Q: What does GGA-PBEsol give for Sr2SnTe3 (Immm) (remark: doubtful)?
A: The one-third of the trace of the high-frequency dielectric tensor is 11.15 and the isotropically averaged refractive index n(λ → ∞) is 3.340.

Task: estimate the r²SCAN result for TiW$_2$CN$_2$ (Cm, #8).
Answer: volume 10 A^3/atom

Q: What does GGA-PBEsol give for B$_4$N$_3$P (Cm, #8)?
A: The calculated smallest valence-to-conduction band gap at the same k-point is 0.711 eV.

Task: estimate the SCAN result for Ta3Zr2CN4 (P3m1) (remark: doubtful: it includes the strain energy of another functional's geometry).
Answer: formation energy per atom -1.1 eV per atom

Q: What does HSE give for AgCuCl$_6$ (P312, #149)?
A: The lowest zone-centre optic mode frequency (negative when imaginary) is -144.6 1/cm.

Q: What does HSE give for NaCuHgSnS$_4$ (I$\bar{4}$, #82)?
A: The volume is 24 A^3/atom.

Task: estimate the LDA result for ordered AuBr$_{0.5}$I$_{0.5}$ (P$\bar{4}$2$_1$m, #113) (1 GPa).
Answer: volume 26 A^3/atom

Task: estimate the LDA result for Al (R$\bar{3}$m, #166).
Answer: volume 23 A^3/atom
Experiment gives Al (Fm-3m) a volume of 16.60 Å³/atom (diffraction).

Task: estimate the HSE result for NbW4TiC6 (P-6m2).
Answer: density of states within about 0.4 eV of the Fermi energy 0.302 states/eV per atom, spin polarisation of the electronic states near the Fermi level 17.54 % and highest spin magnetic moment among all atomic sites 0.356 μB

Task: estimate the SevenNet-0 (machine-learned potential) result for Zn$_2$Ga$_3$InO$_8$ (R$\bar{3}$m, #166).
Answer: Hill shear modulus 59.68 GPa, polycrystalline Young's modulus (Hill) 159.1 GPa, elastic stiffness coefficient c$_{11}$ 247.1 GPa, elastic stiffness coefficient c$_{12}$ 118.2 GPa, elastic stiffness coefficient c$_{13}$ 105.3 GPa and elastic stiffness coefficient c$_{33}$ 279.3 GPa

Q: What does WC give for ScAlGa (Cmcm, #63)?
A: The volume is 18 A^3/atom.

Task: estimate the r²SCAN result for SrCO$_3$ (R3m, #160) (ε$_{biax}$ = -2.25% in the (11$\bar{2}$0) plane).
Answer: strain energy 5.697 meV/atom and direction-averaged in-plane stress σ$_{ip}$ (positive for tension) -2.909 GPa

Q: What does r²SCAN give for SrCu$_2$O$_3$ (Cmmm, #65)?
A: The density of states within about 0.2 eV of the Fermi energy is 0.304 states/eV per atom.

Q: What does GGA-PBEsol give for V6B3C (Amm2)?
A: The density of states within about 0.2 eV of the Fermi energy is 0.317 states/eV per atom, the Hill shear modulus is 220.4 GPa, the polycrystalline Young's modulus (Hill) is 526.5 GPa, the isotropic Poisson ratio (VRH) is 0.195, the longitudinal wave speed c$_L$ in a polycrystal is 9.695 km s⁻¹ and the speed of sound (shear waves, polycrystal) is 5.971 km s⁻¹.

Q: What does GGA-PBEsol give for MgCdHgZnO$_4$ (Cm, #8)?
A: The volume is 14 A^3/atom.

Task: estimate the MACE-MPA-0 (machine-learned potential) result for Z-phase NbCrN (ε_[001] = -1%, uniaxial).
Answer: strain energy 0.707 meV/atom and uniaxial tensile stress (negative in compression) -2.015 GPa

Task: estimate the HSE result for Ga (R$\bar{3}$m, #166) (3 GPa).
Answer: volume 21 A^3/atom
In the lab, Ga (Cmcm) at ambient pressure shows a volume of 18.63 Å³/atom (220 K, diffraction).

Task: estimate the optB88-vdW result for Y3LiCu2 (P4/mmm) (on the lattice of Y3PdCu2).
Answer: calculated bandgap energy 0.0 eV

Q: What does GGA-PBEsol give for Ca$_2$SrHf$_2$O$_7$ (I4/mmm, #139)?
A: The formation energy per atom is -3.3 eV per atom.

Task: estimate the r2SCAN+SOC result for Ga$_2$Al$_2$N$_3$P (P3m1, #156) (keeping the In$_2$Al$_2$N$_3$P lattice).
Answer: density of states within about 0.2 eV of the Fermi energy 0.063 states/eV per atom

Task: estimate the GGA-PBEsol result for RhCu$_2$In (P4/mmm, #123) (ε_[001] = +1.2%, uniaxial).
Answer: volume 14 A^3/atom

Task: estimate the Stillinger-Weber (force field) result for trigonal Cd4SSeTe2 (P3m1, trigonal).
Answer: elastic stiffness coefficient c$_{44}$ 23.64 GPa, isotropic Poisson ratio (VRH) 0.278, longitudinal wave speed c$_L$ in a polycrystal 3.799 km s⁻¹, speed of sound (shear waves, polycrystal) 2.107 km s⁻¹ and elastic Debye temperature θ$_D$ 225.0 K

Q: What does LDA give for Cs$_2$LiAlCl$_6$ (Fm$\bar{3}$m, #225)?
A: The one-third of the trace of the high-frequency dielectric tensor is 3.064, the isotropically averaged refractive index n(λ → ∞) is 1.750 and the birefringence (n$_e$ − n$_o$) is 0.000.

Q: What does r2SCAN+SOC give for InGa3P3Bi (R3m)?
A: The density of states within about 0.2 eV of the Fermi energy is 0.318 states/eV per atom.

Task: estimate the LDA result for MgSeO4 (Pmn21).
Answer: harmonic average of the effective mass of holes over crystal directions 2.402 m_0

Q: What does PET-OMat-S (machine-learned potential) give for Au$_4$Si (I$\bar{4}$2m, #121) (ε_[110] = -4.5%, uniaxial)?
A: The strain energy is 4.045 meV/atom and the uniaxial tensile stress (negative in compression) is -1.795 GPa.

Task: estimate the GGA-PBEsol result for Cu$_2$IrGa (P4/mmm, #123).
Answer: volume 13 A^3/atom

Q: What does PET-MAD-S 1.6 (machine-learned potential) give for RbLiGeF$_6$ (P312, #149)?
A: The K$_0$ is 31 GPa.

Q: What does r²SCAN give for Zn$_4$Ag$_4$Ge (I4/mmm, #139)?
A: The lowest zone-centre optic mode frequency (negative when imaginary) is 51.89 1/cm.

Q: What does GGA-PBEsol give for Lu$_2$RuNi$_3$ (R$\bar{3}$m, #166) (ε$_{biax}$ = -2.4% in the (10$\bar{1}$0) plane)?
A: The volume is 14 A^3/atom.

Task: estimate the rMS-RPBEl result for Pb$_3$Mg$_2$S$_5$ (R$\bar{3}$m, #166).
Answer: calculated smallest valence-to-conduction band gap at the same k-point 1.317 eV

Task: estimate the HSE12 result for YSc$_2$Rh$_3$Ni$_6$ (C2/m, #12) (remark: doubtful: it relaxed to a cell whose proportions differ from the given one's by over 8%).
Answer: net magnetization 0.3 Bohr magnetons per atom